Simulation summary

Task: estimate the r2SCAN+rVV10 result for Cu5Ga12Gd2 (I4/mmm, #139).
Answer: atomic volume 16.7 Å3/atom

Experimentally, NdTl (Pm-3m) has a volume of 28.49 Å³/atom (diffraction).
Q: What does DFT (r2SCAN) give for NdTl (Pm-3m)?
A: The atomic volume is 29.4 Å3/atom.

Q: What does DFT (PBE) give for GeMn2Pd5 (P4/mmm, #123)?
A: The atomic volume is 15.0 Å3/atom.

In experiments on O3W (P21/c), the formation enthalpy is -842.9 kJ/mol.
Q: What does DFT (PBE) give for O3W (P6mm, #183)?
A: The formation energy from the elements is -2.16 eV per atom.

Q: What does DFT (r2SCAN) give for CoFeH2O4 (P21/c, #14)?
A: The density is 5.03 g/cm^3, the energy above the lowest-energy combination of other phases is 38 meV atom⁻¹ and the crystal binding energy relative to isolated atoms is 4.48 eV per atom.

In the lab, BiFeO3 (R3c) shows a density of 8.37 g/cm³.
Task: estimate the PBE+U result for rhombohedral BiFeO3 (R3c).
Answer: density 8.02 g/cm^3

Task: estimate the DFT (r2SCAN) result for CuKNpS3 (Cmcm, #63).
Answer: modulus of rigidity 21 GPa and E 52 GPa

Q: What does r2SCANh give for Li4GeO4 (P-43m)?
A: The net spin moment is 0.00 μB/atom.

Task: estimate the DFT (r2SCAN) result for GeN2Zn (P-42c, #112) (species: H2O, start: crystal).
Answer: gravimetric H2O uptake in the first step 32.6 %

In experiments on CsYZnTe3 (orthorhombic, Cmcm), the density is 5.229 g/cm³ (153 K, calculated from X-ray cell).
Q: What does DFT (r2SCAN) give for CsYZnTe3 (R3m)?
A: The density is 5.15 g/cm^3, the energy above the lowest-energy combination of other phases is 63 meV atom⁻¹ and the crystal binding energy relative to isolated atoms is 3.44 eV per atom.

Q: What does DFT (r2SCAN) give for YMgNi2Ga2 (P6/mmm)?
A: The formation energy from the elements is -0.48 eV per atom.

Q: What does hybrid DFT (HSE06) give for Na3S4Sb (I-42m, #121)?
A: The calculated bandgap energy is 3.30 eV.